Computed values

MgSiP2 (magnesium silicon diphosphide) (No. 33) / PBEsol (remark: without LO-TO splitting) / ω_max(Γ) 493 cm⁻¹
ordered W0.5Mo0.5Se1.5Te0.5 (No. 156), uniaxially strained by -1.5% along [1-100] / LDA (VWN) / calculated Eg^dir 1.060 eV
Fe3RhCo2 (No. 51), uniaxially strained by +1.6% along [001] / PBE / electronic density of states near the Fermi level (within about 0.4 eV) 0.826 states/eV per atom / spin polarization around the Fermi energy -57.58 % / maximum atom-resolved spin moment 2.966 μB / E(ε) − E(0) 1.013 meV atom⁻¹ / uniaxial stress (+ tensile, − compressive) 1.746 GPa
Fe3CoPt4Ni4 (No. 25), uniaxially strained by +2% along [100] / PBEsol / magnetization M 1.26 μB per atom
AlScO3 (No. 156) / PBE (remark: doubtful) / hole effective mass (harmonic mean over directions) 1.460 m_e
Er3Co11C4 (P6/mmm) / PBE / heat of formation -0.16 eV per atom
InGe2SbS5, 2D sheet / RPBE (remark: doubtful) / ionization energy 5.93 eV
Sr2TaSnO6 (No. 123) / r²SCAN / heat of formation -2.76 eV per atom
Au3AgCuIn (No. 187), 2.5 GPa / PBEsol / volume 16.6 Å³/atom
RbH (rubidium hydride) (No. 225), same cell size and shape as CsH / PBE0@PBE / calculated bandgap 4.58 eV [expt.: unstrained RbH (Fm-3m): band gap 4.91 eV (powder, optical transmission)]
BaNi2As2 (No. 12) / PBE / cell length a 12.33 Å / cell parameter along the b axis 4.180 Å / length of lattice vector c 4.210 Å / ρ_calc 6.563 g/cm^3 / mean NN distance 2.566 Å / cell angle beta (conventional cell) 109.4 degrees
perovskite TiFeO3 (Pnma), +1% biaxial strain in the (100) plane / PBEsol (remark: not the ground state) / longest O–neighbour distance in the first coordination sphere 2.055 Å / perpendicular strain ε⊥ along the (100) normal -0.953 %
Hg3SeTe2 (No. 156) / SCAN (remark: doubtful: it includes the strain energy of another functional's geometry) / heat of formation -0.15 eV per atom
PbMnCl6 (No. 51) / rVV10 / maximum atom-resolved spin moment 3.590 μB
wurtzite MgTe (P63mc), +3% biaxial strain in the (10-10) plane / PBEsol (remark: without LO-TO splitting) / ω_max(Γ) 255 cm⁻¹
ordered Mg0.5Zn0.5O (No. 115) / HSE06@PBE / calculated Eg^dir 3.598 eV [expt.: Mg0.5Zn0.5O (alloy, P63mc): band gap 4.5 eV (film)]
CaAg (No. 63) / TPSS / electronic density of states near the Fermi level (within about 0.2 eV) 0.582 states/eV per atom / Fermi velocity averaged over the Fermi surface 5.636 10⁵ m/s
Hf2VSe6, 2D sheet / BLYP / electronic density of states near the Fermi level (within about 0.2 eV) 0.519 states/eV per atom / spin polarization around the Fermi energy 82.76 % / maximum atom-resolved spin moment 1.233 μB
Hg2Sb2O5 (No. 164) / rev-vdW-DF2 / ρ_calc 8.784 g/cm^3 / mean NN distance 2.355 Å / cell length a 3.504 Å / length of lattice vector c 12.88 Å / mean bond length between the Hg site and its 6 nearest neighbours 2.474 Å
WCTe (No. 36) / PBE+D3(BJ) / volume 16.5 Å³/atom
MnFePtNi5 (No. 47) / MACE-MPA-0 (machine-learned potential) / volume 12.0 Å³/atom
RbPb2PBr2 (No. 187), (0001)-plane biaxial strain: +1% / r²SCAN / lowest optical phonon frequency at Γ (imaginary shown as negative) 31.62 cm⁻¹
Ag3Pd3AuSb (No. 47) / PET-OMAD-S (machine-learned potential) / shear modulus (VRH average) 41.49 GPa / Hill-averaged Young's modulus 113.5 GPa
ordered Sc0.5In0.5N (No. 166) / LDA / electron band mass 0.69 m_e
CoPdGeSi (Pmn21) / TPSS / electronic density of states near the Fermi level (within about 0.2 eV) 0.329 states/eV per atom
MoTe2 (molybdenum(IV) telluride), 2D sheet / PBE / hole effective mass (harmonic mean over directions) 0.681 m_e
ordered Mg0.25Zn0.75O (No. 156), (0001)-plane biaxial strain: -0.5% / r²SCAN / calculated Eg^dir 1.668 eV [expt.: Mg0.25Zn0.75O (alloy, P63mc): band gap 3.83 eV (film, optical absorption)]
ordered W0.6Mo0.4Si2 (No. 12) / PBEsol / volume 13.3 Å³/atom
GeSb2S4 (No. 166), same cell size and shape as GeSb2Se4 / rVV10 (remark: doubtful) / electronic density of states near the Fermi level (within about 0.2 eV) 0.650 states/eV per atom
tetragonal strontium titanium trioxide, uniaxially strained by +1% along [001] / PBEsol / E(ε) − E(0) 0.984 meV atom⁻¹ / uniaxial stress (+ tensile, − compressive) 2.631 GPa
ordered In1.5Ga0.5O3 (No. 146), (0001)-plane biaxial strain: -0.8% / PBEsol / electron band mass 0.17 m_e
Co4NiSi10 (C2/m), -1.2% uniaxial strain along [010] / r²SCAN / calculated bandgap 0.00 eV